Simulation summary

Au2Ag2Sr in I4/mmm by WC → enthalpy of formation -0.34 eV per atom
cubic perovskite RbZnF3 in Pm-3m by HSE06 → calculated band gap Eg 6.35 eV
BaTiO3 in Amm2, +1.5% shear strain between [010] and [001] by PBEsol → energy relative to the unstrained structure 0.200 meV atom⁻¹, shear stress σs 0.354 GPa
Hf3N in R-3c by vdW-DF3-opt2 → volume per atom 17.0 Å^3/atom
AlCuNi2 in I4/mmm by PBEsol → incompressibility 188 GPa
LaLiNBr in R3m by PBEsol → enthalpy of formation -1.48 eV per atom
SnPdCa2 in P4/mmm by PBEsol → volume per atom 23.9 Å^3/atom
AlZnLiSc in F-43m by PBEsol+SOC (remark: without LO-TO splitting) → highest-frequency Γ mode without LO–TO splitting 407 cm-1
AcCuOTe in P4/nmm, +1% biaxial strain in the (001) plane by PBEsol → lowest ω_opt(Γ) (< 0 if imaginary) -25.85 cm-1
BiIn2Ni4Ti4Sb in I-4, (001) plane strained biaxially by -1.5% by PBEsol → calculated direct band gap 0.410 eV
SnSi6C in P-42m, (001) plane strained biaxially by +1.2% by HSE06 → volume per atom 18.8 Å^3/atom
Ga2Ir2YMg in P-3m1, (0001) plane strained biaxially by -2% by r²SCAN → (0001) out-of-plane strain 1.660 %
PtLi2O3 in C2/m, at 5 GPa by HSE06 → calculated direct band gap 3.885 eV; vs measured: PtLi2O3 (C2/m) at ambient pressure: band gap 2.3 eV (UV-visible reflectance)
CuAuZr in I4mm by r²SCAN (remark: without LO-TO splitting) → highest-frequency Γ mode without LO–TO splitting 208 cm-1
monoclinic Ga2O3 by HSE06+BSE → BSE refractive index at 589 nm 1.984; vs measured: refractive index 1.89 (β)
Ag5Ir in Cmmm by HSE06 → lowest ω_opt(Γ) (< 0 if imaginary) 95.07 cm-1
CsGeH3 in R3m by DD-r2SCANH → calculated band gap Eg 3.05 eV
Sn2Ca in P-3m1 by r²SCAN → lowest ω_opt(Γ) (< 0 if imaginary) 130.7 cm-1
W3Mo3Nb4Ta2 in I4/mmm by r2SCAN+SOC → enthalpy of formation -0.10 eV per atom
Rh2TiHf3 in P4mm, (001) plane strained biaxially by -0.75% by PET-OMAD-S (machine-learned potential) → lowest ω_opt(Γ) (< 0 if imaginary) 65.47 cm-1
Zn2BeS3 in P3m1, at 1 GPa by CHGNet 0.3.0 (machine-learned potential) (remark: without LO-TO splitting) → highest-frequency Γ mode without LO–TO splitting 575 cm-1
BiSb3S4F4 in Pm by HSE06+D3(BJ) → highest zone-center phonon frequency of the computed cell 367.0 cm-1
Ga3In3Y2N8 in P3m1 by PET-OMAD-S (machine-learned potential) → enthalpy of formation -0.53 eV per atom
GaInFeMn in Pmmm, (010) plane strained biaxially by -3% by LAK → electronic DOS in a window of about ±0.2 eV centered on the Fermi energy 0.332 states/eV per atom, average Fermi velocity 6.969 10⁵ m/s, spin polarization ratio near the Fermi energy -12.37 %, max. atomic spin moment ms 3.611 μ_B